DFT results

Ga<sub>2</sub>Al<sub>4</sub>P<sub>3</sub>Sb<sub>3</sub> in P-4m2 by HSE06 -> calculated bandgap 1.13 eV
LaPdZn in Pnma, [001] axis strained uniaxially by -1% by PBEsol -> calculated bandgap 0.00 eV
La<sub>2</sub>Zn<sub>5</sub>Al<sub>3</sub> in P-4m2, pressure: 1.5 GPa by SOGGA -> calculated bandgap 0.00 eV
ordered Zr<sub>0.5</sub>Ti<sub>0.5</sub>O<sub>2</sub> in P-42<sub>1</sub>m, [001] axis strained uniaxially by -1% by RS-DDH -> calculated bandgap 3.91 eV [lab value: unstrained Zr0.5Ti0.5O2 (alloy, Pbcn): band gap = 3.65 eV (diffuse reflectance at room temperature)]